DFT results

Calculations on CuCaO₂ [C2/m] with r2SCAN shifted to the HSE06 gap yield a n(589 nm) at 20° from the a axis of 1.85, a 589 nm refractive index for polarization 11° off the c-axis of 2.09 and a refractive index at 589 nm for light polarized along b of 2.15.
Calculations on RhFeMgO₄ [P4₁22] with r2SCAN+U shifted to the HSE06 gap yield a refractive index perpendicular to the c axis at 589 nm of 2.50 and a refractive index along the c axis at 589 nm of 2.52.
Calculations on TcHg₂TlCl₈ [P1̄] with r2SCAN+rVV10 shifted to the HSE06 gap yield a RI at 589 nm (vibration direction 50° from b) of 2.86, a n(589 nm) at 23° from the a axis of 2.08 and a RI at 589 nm (close to the ab-plane normal) of 2.41.
Calculations on V₉InS₁₂ [R3̄] with r2SCAN shifted to the HSE06 gap yield a refractive index perpendicular to the c axis at 589 nm of 3.45 and a refractive index along the c axis at 589 nm of 3.80.
Calculations on BiY₂K₃O₆ [C2/m] with r2SCAN shifted to the HSE06 gap yield a refractive index along c* at a wavelength of 589 nm of 1.95, a refractive index for 589 nm light polarised parallel to the a-axis of 2.07 and a refractive index at 589 nm for light polarized along b of 2.07.
With r2SCAN shifted to the HSE06 gap, we obtain for TaNpRbO₆ [Imma] a refractive index for 589 nm light polarised parallel to the a-axis of 2.12, a refractive index at 589 nm for light polarized along b of 2.11 and a refractive index along the c axis at 589 nm of 2.09.
Calculations on ScTlSiS₄ [P2₁/m] with r2SCAN shifted to the HSE06 gap yield a n(589 nm) at 36° from the a axis of 2.53, a refractive index at 589 nm for light polarized along b of 2.54 and a 589 nm refractive index for polarization 17° off the c-axis of 2.63.
With r2SCAN+rVV10 shifted to the HSE06 gap, we obtain for BiNaTeS [R3m] a refractive index perpendicular to the c axis at 589 nm of 4.43 and a refractive index along the c axis at 589 nm of 3.59.
Calculations on Ca₂SeCl₂ [R3̄m] with r2SCAN+rVV10 shifted to the HSE06 gap yield a refractive index perpendicular to the c axis at 589 nm of 1.95 and a refractive index along the c axis at 589 nm of 1.90.
With r2SCAN shifted to the HSE06 gap, we obtain for GaNa₆P₃ [P1̄] a refractive index along c* at a wavelength of 589 nm of 2.63, a RI at 589 nm (vibration direction 21° from b) of 3.18 and a n(589 nm) at 8° from the a axis of 3.20.
With r2SCAN+U shifted to the HSE06 gap, we obtain for TiSn₂V₃P₆O₂₄ [P1] a RI at 589 nm (close to the ab-plane normal) of 1.17, a n(589 nm) at 39° from the a axis of 1.35 and a RI at 589 nm (vibration direction 10° from b) of 1.88.
With r2SCAN+rVV10 shifted to the HSE06 gap, we obtain for C₂₀H₂₀F₄N₈O₁₀ [P1̄] a n(589 nm) at 29° from the a axis of 1.47, a RI (λ = 589 nm, close to the ac-plane normal) of 1.86 and a 589 nm refractive index for polarization 19° off the c-axis of 1.88.
With r2SCAN shifted to the HSE06 gap, we obtain for Ba3CaBi2O9 [P-3m1] a refractive index perpendicular to the c axis at 589 nm of 2.37 and a refractive index along the c axis at 589 nm of 2.40.
With r2SCAN+rVV10 shifted to the HSE06 gap, we obtain for RbBr·H₂O [Pmma] a refractive index for 589 nm light polarised parallel to the a-axis of 1.52, a refractive index at 589 nm for light polarized along b of 1.56 and a refractive index along the c axis at 589 nm of 1.54.
With r2SCAN shifted to the HSE06 gap, we obtain for NbCsB₂O₆ [Pmn2₁] a refractive index for 589 nm light polarised parallel to the a-axis of 1.80, a refractive index at 589 nm for light polarized along b of 1.82 and a refractive index along the c axis at 589 nm of 1.82.
With r2SCAN+U+rVV10 shifted to the HSE06 gap, we obtain for FrMnCl3 [P63/mmc] a refractive index perpendicular to the c axis at 589 nm of 1.77 and a refractive index along the c axis at 589 nm of 1.80.
With r2SCAN+U shifted to the HSE06 gap, we obtain for Cr2Am(P2O7)2 [P-1] a n(589 nm) at 38° from the a axis of 1.78, a RI at 589 nm (vibration direction 45° from b) of 1.81 and a RI at 589 nm (vibration direction 48° from b) of 2.23.
Calculations on Sr₂PoO₄ [Pbam] with r2SCAN shifted to the HSE06 gap yield a refractive index for 589 nm light polarised parallel to the a-axis of 2.22, a refractive index at 589 nm for light polarized along b of 2.21 and a refractive index along the c axis at 589 nm of 2.33.
With r2SCAN+U+rVV10 shifted to the HSE06 gap, we obtain for MnK₂I₂Br₂ [C2/m] a refractive index at 589 nm nearly normal to the bc plane of 1.87, a 589 nm refractive index for polarization 4° off the c-axis of 1.90 and a refractive index at 589 nm for light polarized along b of 1.91.
With r2SCAN shifted to the HSE06 gap with spin–orbit coupling, we obtain for TlFrI₂ [R3̄m] a refractive index perpendicular to the c axis at 589 nm of 2.13 and a refractive index along the c axis at 589 nm of 2.09.
Calculations on Fr2AsBr5 [I4mm] with r2SCAN+rVV10 shifted to the HSE06 gap yield a refractive index perpendicular to the c axis at 589 nm of 2.13 and a refractive index along the c axis at 589 nm of 1.87.
Calculations on HgSrI₂ [R3̄m] with r2SCAN+rVV10 shifted to the HSE06 gap yield a refractive index perpendicular to the c axis at 589 nm of 2.03 and a refractive index along the c axis at 589 nm of 2.07.
Calculations on C₁₀H₁₆Br₄Se [C2/c] with r2SCAN+rVV10 shifted to the HSE06 gap yield a refractive index at 589 nm for light polarized along b of 1.79, a n(589 nm) at 14° from the a axis of 1.80 and a 589 nm refractive index for polarization 57° off the c-axis of 2.23.
With r2SCAN+rVV10 shifted to the HSE06 gap, we obtain for C₂₂H₂₈N₂NiO₁₀ [P1̄] a 589 nm refractive index for polarization 50° off the c-axis of 1.50, a RI at 589 nm (vibration direction 27° from b) of 1.83 and a 589 nm refractive index for polarization 40° off the c-axis of 2.00.
With r2SCAN+U+rVV10 shifted to the HSE06 gap, we obtain for MoCoRbCl₆ [C2] a refractive index along the c axis at 589 nm of 1.79, a refractive index for 589 nm light polarised parallel to the a-axis of 1.83 and a refractive index at 589 nm for light polarized along b of 1.83.
Calculations on V₂InCs₂F₇ [I4/mmm] with r2SCAN+U shifted to the HSE06 gap yield a refractive index perpendicular to the c axis at 589 nm of 1.73 and a refractive index along the c axis at 589 nm of 1.72.
Calculations on AlNaSe₂ [I4/mcm] with r2SCAN shifted to the HSE06 gap yield a refractive index perpendicular to the c axis at 589 nm of 2.35 and a refractive index along the c axis at 589 nm of 2.49.
Calculations on C₂₇H₄₁NO₈S [P1] with r2SCAN+rVV10 shifted to the HSE06 gap yield a n(589 nm) at 53° from the a axis of 1.58, a 589 nm refractive index for polarization 35° off the c-axis of 1.69 and a RI at 589 nm (vibration direction 43° from b) of 1.76.
With r2SCAN shifted to the HSE06 gap, we obtain for CuMgLaP₂ [P3m1] a refractive index perpendicular to the c axis at 589 nm of 4.51 and a refractive index along the c axis at 589 nm of 5.18.
Calculations on CaCo₃C₄O₁₂ [P1] with r2SCAN+U shifted to the HSE06 gap yield a n(589 nm) at 64° from the a axis of 1.63, a 589 nm refractive index for polarization 29° off the c-axis of 1.83 and a n(589 nm) at 29° from the a axis of 1.84.
With r2SCAN shifted to the HSE06 gap, we obtain for Pb6Sb6S17 [P21212] a refractive index for 589 nm light polarised parallel to the a-axis of 3.48, a refractive index at 589 nm for light polarized along b of 4.01 and a refractive index along the c axis at 589 nm of 4.04.
With r2SCAN shifted to the HSE06 gap, we obtain for NaNO₂ [Imm2] a refractive index for 589 nm light polarised parallel to the a-axis of 1.37, a refractive index at 589 nm for light polarized along b of 1.81 and a refractive index along the c axis at 589 nm of 1.46. When NaNO2 (Imm2) is measured, the refractive index is 1.425 (orthorhombic, single crystal, middle principal value) and the refractive index is 1.4125 (single crystal, along c, minimum deviation).